Simulation summary

Task: estimate the LDA result for KGaCuAs2 (P-4m2) (remark: doubtful).
Answer: density of states within about 0.2 eV of the Fermi level 0.199 states/eV per atom

Q: What does r2SCAN give for a nanosheet of MoSnS4?
A: The density of states within about 0.2 eV of the Fermi level is 0.376 states/eV per atom.

Q: What does PBE give for ScIn3O6 (R32) (R32 atomic arrangement with 50% mixed pairs)?
A: The density is 6.218 g/cm³, the mean distance to the nearest neighbour is 2.137 Å, the lattice constant a is 5.525 Å and the lattice constant c is 29.43 Å.

Q: What does PBE give for Ta2S5 (Pmm2)?
A: The volume is 22.9 Å³ per atom.

Task: estimate the SevenNet-0 (machine-learned potential) result for C15 NaAu2.
Answer: volume 21.0 Å³ per atom
In experiments on it, the volume is 20.16 Å³/atom (diffraction).

Q: What does PBE give for Ca3HgCu2O6 (P2/m)?
A: The density of states within about 0.4 eV of the Fermi level is 0.144 states/eV per atom.

Q: What does WC give for copper(I) sulfide (Cmcm) (remark: doubtful: it relaxed to a cell whose proportions differ from the given one's by over 8%)?
A: The shear modulus (Hill average) is 23.23 GPa, the Young's modulus (Hill average) is 61.80 GPa, the Poisson's ratio (Hill average) is 0.330, the longitudinal speed of sound in a polycrystal is 3.991 km/s and the transverse speed of sound in a polycrystal is 2.009 km/s.

Q: What does PET-OMat-S (machine-learned potential) give for FePtNi (P3m1) (+2% (0001) biaxial strain, out-of-plane dimension fixed)?
A: The energy relative to the unstrained cell is 14.29 meV/atom and the mean in-plane stress, positive in tension is 8.251 GPa.

Task: estimate the PBE result for K2Pb2PSb (P3m1).
Answer: formation energy -0.28 eV per atom

Task: estimate the PBEsol result for strontium gallium tantalate (I4/m) (-1% strain applied along the [001] axis).
Answer: energy relative to the unstrained cell 0.873 meV/atom and uniaxial stress, positive in tension -2.205 GPa

Q: What does r2SCAN+D3(BJ) give for CuBr-IV (P4/nmm) (+2.25% biaxial strain in the (001) plane, other dimensions held)?
A: The energy relative to the unstrained cell is 3.566 meV/atom and the mean in-plane stress, positive in tension is 1.325 GPa.

Q: What does PBE+D3(BJ) give for gold(I) iodide (P42/ncm) (remark: without LO-TO splitting)?
A: The highest zone-center phonon is 199 cm⁻¹.

Q: What does PBEsol give for SiP2O7 (P63/m) (remark: without LO-TO splitting)?
A: The highest zone-center phonon is 1260 cm⁻¹.
In experiments on SiP2O7 (cubic, Pa-3), the highest zone-centre phonon is 1234 cm⁻¹ (polycrystal, Ag mode, Raman spectroscopy).

Task: estimate the PBE result for a nanosheet of tungsten dioxide.
Answer: mean distance to the nearest neighbour 2.057 Å, height between the outermost atoms 2.482 Å, lattice constant a 2.841 Å and mean distance from the O site to its 3 nearest neighbours 2.057 Å

Q: What does SevenNet-l3i5 (machine-learned potential) give for beta-copper(I) chloride ((0001) plane strained biaxially by -1%) (remark: without LO-TO splitting)?
A: The highest zone-center phonon is 238 cm⁻¹.
In experiments on unstrained CuCl (F-43m), the highest zone-centre phonon is 166 cm⁻¹ (4.2 K, inelastic neutron scattering).

Q: What does PBEsol give for LuHf2TaO8 (I-4)?
A: The theoretical band gap is 3.73 eV.